Calculated properties

| Formula | Space group | Functional | Result | measured |
|---|---|---|---|---|
| Ti3Fe8Al | P3m1, No. 156 | DFT-r2SCAN | resistivity × MFP, worst axis 20.7 ×10⁻¹⁶ Ω m²; degree of spin polarization of the current 20 % | - |
| C23H34O3 | P1, No. 1 | r2SCAN+rVV10 shifted to the HSE06 gap | photon energy at which the direct absorption coefficient reaches 1 μm⁻¹ 4.75 eV; calculated offset of the absorption onset above the band gap 0.03 eV; photon energy at which the direct absorption coefficient reaches 10 μm⁻¹ 5.10 eV; direct contribution to the absorption coefficient at 589 nm 0.00 per μm; ideal PCE at 0.5 μm absorber thickness (direct transitions only) 0.0 % | - |
| Ca4Pt2N | I4/mmm, No. 139 | DFT-r2SCAN | resistivity × MFP, worst axis 52.3 ×10⁻¹⁶ Ω m² | - |
| La2MnO2Se2 | Cmc21 | DFT-r2SCAN | n(O 2p) per atom summed over filled states 4.7; occupied O 2p band center relative to the valence band maximum -3.45 eV; n(Se 4p) per atom summed over filled states 4.8; occupied Se 4p band center relative to the valence band maximum -2.13 eV | - |
| Pt5In3 | Cmmm, No. 65 | DFT-r2SCAN | n(Pt 5d) per atom summed over filled states 9.1; mean energy of the filled platinum 5d states measured from the Fermi level -3.49 eV; n(In 5s) per atom summed over filled states 1.1; mean energy of the filled indium 5s states measured from the Fermi level -7.08 eV; n(In 5p) per atom summed over filled states 2.1; mean energy of the filled indium 5p states measured from the Fermi level -4.89 eV | - |
| CsMoO3(IO3) | Pna2_1, No. 33 | DFT-r2SCAN | electron effective mass 2.70 mₑ | - |
| Ga5P3Se3 | Pmm2, No. 25 | r2SCAN shifted to the HSE06 gap | calculated offset of the absorption onset above the band gap 0.74 eV; photon energy at which the direct absorption coefficient reaches 10 μm⁻¹ 3.28 eV; direct contribution to the absorption coefficient at 589 nm 0.45 per μm; ideal PCE at 0.5 μm absorber thickness (direct transitions only) 13.9 % | - |
| HgZn(SCN)4 | I-4, No. 82 | DFT-r2SCAN | average volume per atom 20 A^3/atom | volume 19.51 Å³/atom (293 K, diffraction) |